Computed values

## D024 HfPd3 (P63/mmc), on the r2SCAN structure
RPA results
formation energy: -0.92 eV atom⁻¹
observed: formation enthalpy = -354 kJ/mol (powder, direct synthesis calorimetry)